α-Ce (Fm-3m): theory against experiment

Shear modulus. Calculations give 43 GPa with r2SCAN. Experiment gives 11.2 GPa (at room temperature, by ultrasonic pulse overlap, on a polycrystal).